Computed values

When IrAl2 (space group Fm-3m) (-1% uniaxial strain along [111]) is calculated with SCAN, the average volume per atom is 16.3 Å3/atom.

When NbAu6Ni (space group P4/mmm) is calculated with vdW-DF2, the average volume per atom is 19.3 Å3/atom.

When Na2ScTiO4 (space group P2/m) is calculated with r2SCAN, the average volume per atom is 11.2 Å3/atom.

When YScRh2Te2 (space group P-4m2) is calculated with LDA, the average volume per atom is 20.7 Å3/atom.

When Nb2W3TiC6 (space group P4mm) is calculated with r2SCAN, the average volume per atom is 10.6 Å3/atom.

We ran PET-OMat-S (machine-learned potential) on arsenopyrite-type iridium pernitride and found that its average volume per atom is 9.4 Å3/atom.

We ran r2SCAN+D3(BJ) on ruthenium diselenide (space group P63/mmc) and found that its average volume per atom is 20.3 Å3/atom. Measurements on RuSe2 (Pa-3) find a volume of 17.42 Å³/atom (diffraction).

When Co4SiGe (space group Pmn21) is calculated with PBEsol, the average volume per atom is 10.7 Å3/atom.